Crystal, Space group, Case, Functional, Remark, Result, experiment
Y19ZrIn12, C2, -, r2SCAN, -, a 13.63 angstrom; lattice parameter b 12.23 angstrom; c lattice constant 12.01 angstrom, -
Ga4Al3N5P2, Cm, "Si substituting for Ga (site 3 of 4), 1 in 8", r2SCAN, -, "a 24.87 angstrom; lattice parameter b 3.321 angstrom; c lattice constant 4.475 angstrom; doped-site bond distance d_avg, averaged over the 4 nearest neighbours 1.799 angstrom; relative variation of the volume per atom -2.072 %", -
TiAl3 (titanium trialuminide), I4/mmm, -, PBEsol, -, a 3.845 angstrom; c lattice constant 33.57 angstrom, -
CuF3 (copper(III) fluoride), R-3c, "Cd_Cu, substitution level 1/8", r2SCAN, -, "a 4.977 angstrom; c lattice constant 13.41 angstrom; doped-site bond distance d_avg, averaged over the 6 nearest neighbours 2.159 angstrom; relative variation of the volume per atom 1.746 %", -
Ba2Pd6SnP, R-3m, -, r2SCAN, -, a 6.554 angstrom; c lattice constant 17.90 angstrom, -
Cs4Au2AsSb, Amm2, -, r2SCAN, -, a 7.038 angstrom; lattice parameter b 11.44 angstrom; c lattice constant 7.905 angstrom, -
Y2Pd3RhGe4, C222, "Co_Pd (4-fold site), substitution level 1/9", r2SCAN, -, "a 5.794 angstrom; lattice parameter b 5.793 angstrom; c lattice constant 10.63 angstrom; doped-site bond distance d_avg, averaged over the 4 nearest neighbours 2.355 angstrom; relative variation of the volume per atom -0.971 %", -
Li2TaBiO6, R3, "Mo substituting for Ta, 1 in 7", r2SCAN, -, "a 5.217 angstrom; c lattice constant 14.03 angstrom; doped-site bond distance d_avg, averaged over the 6 nearest neighbours 1.929 angstrom; relative variation of the volume per atom 0.346 %", -
hexagonal InGaO3, P6_3/mmc, "Mo_In, substitution level 1/6", r2SCAN, -, "a 3.327 angstrom; c lattice constant 12.03 angstrom; doped-site bond distance d_avg, averaged over the 6 nearest neighbours 2.134 angstrom; relative variation of the volume per atom -0.491 %", -
CuAsO4, I4_1md, -, r2SCAN, -, a 6.314 angstrom; c lattice constant 5.744 angstrom; volumetric mass density 5.873 g/cm^3; mean nearest-neighbour (NN) spacing 1.820 angstrom; minimum nearest-neighbour distance 1.796 angstrom, -
SrAl2H2, -, "(11-20)-oriented slab, ~14 Å thick", PBEsol, -, a 4.541 angstrom; lattice parameter b 7.803 angstrom; thickness between the outermost atoms 11.34 angstrom, -
Nb2O5, P-1, -, r2SCAN, -, a 3.825 angstrom; lattice parameter b 3.981 angstrom; c lattice constant 6.726 angstrom, -
Mg3Cd2Zn3O8, Cm, "N_O (site 4 of 8), substitution level 1/16", r2SCAN, -, "a 22.24 angstrom; lattice parameter b 3.341 angstrom; c lattice constant 5.750 angstrom; doped-site bond distance d_avg, averaged over the 4 nearest neighbours 2.032 angstrom; relative variation of the volume per atom 0.702 %", -
Hf3Zr3ZnBi2, P31m, "Si_Bi, substitution level 1/12", r2SCAN, -, "a 7.679 angstrom; c lattice constant 3.883 angstrom; doped-site bond distance d_avg, averaged over the 9 nearest neighbours 2.913 angstrom; relative variation of the volume per atom -1.026 %", -
Ti3RhZn2, P4mm, -, r2SCAN, -, a 3.142 angstrom; c lattice constant 9.244 angstrom; volumetric mass density 6.867 g/cm^3; mean nearest-neighbour (NN) spacing 2.671 angstrom; minimum nearest-neighbour distance 2.593 angstrom, -
NaO (sodium peroxide), C2/m, -, r2SCAN, -, a 6.468 angstrom; lattice parameter b 4.173 angstrom; c lattice constant 4.365 angstrom; volumetric mass density 2.408 g/cm^3; mean nearest-neighbour (NN) spacing 1.917 angstrom; average distance from Na to its 5 nearest neighbors 2.315 angstrom, NaO (P-62m): density = 2.61 g/cm³
Cs2PtH4, P4_2/mnm, "Fe_Pt, substitution level 1/4", r2SCAN, -, "a 6.178 angstrom; c lattice constant 8.822 angstrom; doped-site bond distance d_avg, averaged over the 4 nearest neighbours 1.624 angstrom; relative variation of the volume per atom -0.052 %", -
ScMn4Al8, C2/m, -, r2SCAN, -, a 9.924 angstrom; lattice parameter b 8.661 angstrom; c lattice constant 4.848 angstrom, -
orthorhombic BaCu2S2, -, -, r2SCAN, -, a 9.239 angstrom; lattice parameter b 4.027 angstrom; c lattice constant 10.35 angstrom; volumetric mass density 5.666 g/cm^3; mean nearest-neighbour (NN) spacing 2.502 angstrom; minimum nearest-neighbour distance 2.341 angstrom, "a = 9.308, b = 4.061, c = 10.408 Å (diffraction, on the paper's own axes)"
CaFAt, -, "Na_Ca in a sheet, substitution level 1/8", r2SCAN, -, "a 4.028 angstrom; thickness between the outermost atoms 6.184 angstrom; doped-site bond distance d_avg, averaged over the 4 nearest neighbours 2.402 angstrom; relative variation of the area per atom -1.834 %", -
L12 Ni3Ge, Pm-3m, "Sb substituting for Ni, 1 in 24", r2SCAN, -, "a 3.575 angstrom; doped-site bond distance d_avg, averaged over the 12 nearest neighbours 2.611 angstrom; relative variation of the volume per atom 3.619 %", -
Mg8Bi, I4/mmm, -, r2SCAN, -, a 9.757 angstrom; c lattice constant 4.428 angstrom, -
Ba2LaTaO6, R-3, "Y_Ba, substitution level 1/8", r2SCAN, -, "a 6.136 angstrom; c lattice constant 14.69 angstrom; doped-site bond distance d_avg, averaged over the 3 nearest neighbours 2.365 angstrom; relative variation of the volume per atom -1.409 %", -
Ti2V2AlN3, P6_3/mmc, "S_N (next to 6 Ti), S doping level: 16.7%", r2SCAN, -, "a 2.989 angstrom; c lattice constant 23.47 angstrom; doped-site bond distance d_avg, averaged over the 6 nearest neighbours 2.501 angstrom; relative variation of the volume per atom 6.560 %", -
ordered In0.4Ga0.6P, I-4m2, -, HSE06, -, a 3.979 angstrom; c lattice constant 28.33 angstrom; volumetric mass density 4.395 g/cm^3; mean nearest-neighbour (NN) spacing 2.428 angstrom; minimum nearest-neighbour distance 2.387 angstrom, -
Ti2AgAl3, P3m1, "Mn substituting for Ti (site 2 of 2), 1 in 8", r2SCAN, -, "a 2.911 angstrom; c lattice constant 13.51 angstrom; doped-site bond distance d_avg, averaged over the 12 nearest neighbours 2.849 angstrom; relative variation of the volume per atom -0.940 %", -
SrCaRh2Ge2, P4mm, "Cd_Ca, substitution level 1/4", r2SCAN, -, "a 4.171 angstrom; c lattice constant 7.405 angstrom; doped-site bond distance d_avg, averaged over the 8 nearest neighbours 3.051 angstrom; relative variation of the volume per atom -1.372 %", -
Zr3Ta2C5, C2/m, "W substituting for Ta, 1 in 6", r2SCAN, -, "a 10.79 angstrom; lattice parameter b 3.244 angstrom; c lattice constant 7.954 angstrom; doped-site bond distance d_avg, averaged over the 6 nearest neighbours 2.242 angstrom; relative variation of the volume per atom -0.604 %", -
CrCo5, Cm, -, PBEsol, doubtful, a 8.956 angstrom; lattice parameter b 2.461 angstrom; c lattice constant 5.778 angstrom; volumetric mass density 9.328 g/cm^3; mean nearest-neighbour (NN) spacing 2.416 angstrom; conventional-cell β 104.3 °, -
IrRh2Pt, P4/mmm, -, r2SCAN, -, a 2.715 angstrom; c lattice constant 7.720 angstrom; volumetric mass density 17.31 g/cm^3; mean nearest-neighbour (NN) spacing 2.683 angstrom; minimum nearest-neighbour distance 2.672 angstrom, -
Zr5Sn3P, P63/mcm, "Cd substituting for Sn, 1 in 12", r2SCAN, -, "a 8.597 angstrom; c lattice constant 5.963 angstrom; doped-site bond distance d_avg, averaged over the 13 nearest neighbours 3.226 angstrom; relative variation of the volume per atom 0.119 %", -
Nb6MoRu, I4/mmm, -, r2SCAN, -, a 4.569 angstrom; c lattice constant 13.07 angstrom; volumetric mass density 9.187 g/cm^3; mean nearest-neighbour (NN) spacing 2.791 angstrom; minimum nearest-neighbour distance 2.780 angstrom, -